DFT results

monocalcium aluminate (P21) was studied in r²SCAN, where its static dielectric constant ε0 equals 8.7.
Within r²SCAN, Mg6SbPN2 (I4/mmm) is found to have a static dielectric constant ε0 of 32.0.
Within r²SCAN, barium thiocyanate (C2/c) is found to have a static dielectric constant ε0 of 6.7.
ordered TlBr0.75Cl0.25 (P4/mmm) was studied in r2SCAN+rVV10, where its static dielectric constant ε0 equals 38.6.
Within r2SCAN+rVV10, HeAs2Se3 (Pmn21) is found to have a static dielectric constant ε0 of 8.6.
I-Cu2WS4 (I-42m) was studied in r2SCAN+rVV10, where its static dielectric constant ε0 equals 6.7.
KLiZrF6 (F-43m) was studied in r²SCAN, where its static dielectric constant ε0 equals 7.2.
LiSbTe2 (R-3m) was studied in r2SCAN+rVV10, where its static dielectric constant ε0 equals 233.6.
In experiments on FeS2 (Pa-3), the static permittivity is 24.11. pyrite iron disulfide was studied in r²SCAN, where its static dielectric constant ε0 equals 18.5.
Experimentally, Nd2Ti2O7 (P21) has a static permittivity of 36 (ceramic, at 9.1 GHz). monoclinic neodymium dititanate (P21) was studied in r²SCAN, where its static dielectric constant ε0 equals 37.0.
Within r²SCAN, ScCuAsI (P-3m1) is found to have a static dielectric constant ε0 of 14.7.
Within r²SCAN, MgTiO5PF (P212121) is found to have a static dielectric constant ε0 of 17.4.
BiRuTe (P21/c) was studied in r²SCAN, where its static dielectric constant ε0 equals 37.3.
When Na2MoO4 (Fd-3m) is measured, the static permittivity is 4.1 (ceramic, microwave, 13.394 GHz). Within r²SCAN, γ-sodium molybdate is found to have a static dielectric constant ε0 of 7.5.
Within r²SCAN, CH2N2 (Fdd2) is found to have a static dielectric constant ε0 of 6.8.
Within r²SCAN, TbNaSi2O6 (P-1) is found to have a static dielectric constant ε0 of 7.5.